Calculated properties

B27-titanium monoboride by GGA-PBEsol -> lattice parameter along the a axis 6.061 angstrom, length of lattice vector b 3.034 angstrom, length of lattice vector c 4.529 angstrom, density ρ 4.680 g cm⁻³, nearest-neighbor distance averaged over all atoms 2.070 angstrom, minimum distance from Ti to its nearest neighbors 2.335 angstrom [measured: a = 6.14, c = 4.57 Å (polycrystal, Debye-Scherrer X-ray powder diffraction, on the paper's own axes), density = 4.57 g/cm³]
Hf2Ti2AlN3 (space group P-3m1), +0.75% biaxial strain in the (0001) plane by GGA-PBEsol -> lattice parameter along the a axis 3.096 angstrom, length of lattice vector c 23.86 angstrom, density ρ 8.744 g cm⁻³, nearest-neighbor distance averaged over all atoms 2.244 angstrom, minimum distance from N to its nearest neighbors 2.088 angstrom, maximum distance from N to its first-shell neighbors 2.250 angstrom
sodium telluride (Na2Te) (space group P63/mmc), at 0.5 GPa by GGA-PBE -> lattice parameter along the a axis 5.214 angstrom, length of lattice vector c 7.067 angstrom, density ρ 3.466 g cm⁻³, nearest-neighbor distance averaged over all atoms 3.170 angstrom, average distance from the Te site to its 3 nearest neighbors 3.010 angstrom [measured: Na2Te (Fm-3m) at ambient pressure: density = 2.9 g/cm³]
Ti3Nb2N5 (space group R-3m) by LDA -> lattice parameter along the a axis 2.991 angstrom, length of lattice vector c 37.20 angstrom, density ρ 6.905 g cm⁻³, nearest-neighbor distance averaged over all atoms 2.109 angstrom, minimum distance from Nb to its nearest neighbors 2.177 angstrom, maximum distance from Nb to its first-shell neighbors 2.178 angstrom
In3Ga3N4As2 (space group Cm), +1% biaxial strain in the (001) plane by GGA-PBEsol -> lattice parameter along the a axis 13.58 angstrom, length of lattice vector b 3.572 angstrom, length of lattice vector c 8.684 angstrom, density ρ 6.218 g cm⁻³, nearest-neighbor distance averaged over all atoms 2.105 angstrom, minimum distance from Ga to its nearest neighbors 1.931 angstrom
EuNi10P2 (space group P4/nmm) by PBE+U -> lattice parameter along the a axis 8.199 angstrom, length of lattice vector c 4.645 angstrom
Hf5C2N3 (space group I4/mmm), -2.4% uniaxial strain along [001] by GGA-PBEsol -> lattice parameter along the a axis 3.219 angstrom, length of lattice vector c 22.18 angstrom, density ρ 13.85 g cm⁻³, nearest-neighbor distance averaged over all atoms 2.201 angstrom, minimum distance from C to its nearest neighbors 2.182 angstrom, maximum distance from C to its first-shell neighbors 2.277 angstrom
PbAs2S4 (space group Pnma) by GGA-PBE -> lattice parameter along the a axis 9.491 angstrom, length of lattice vector b 3.757 angstrom, length of lattice vector c 18.57 angstrom, density ρ 4.867 g cm⁻³, nearest-neighbor distance averaged over all atoms 2.421 angstrom, minimum distance from As to its nearest neighbors 2.277 angstrom [measured: a = 7.89, b = 4.19, c = 19.62 Å (diffraction, on the paper's own axes); PbAs2S4 (sartorite, P21/c): density = 5.05 g/cm³ (calculated from X-ray cell)]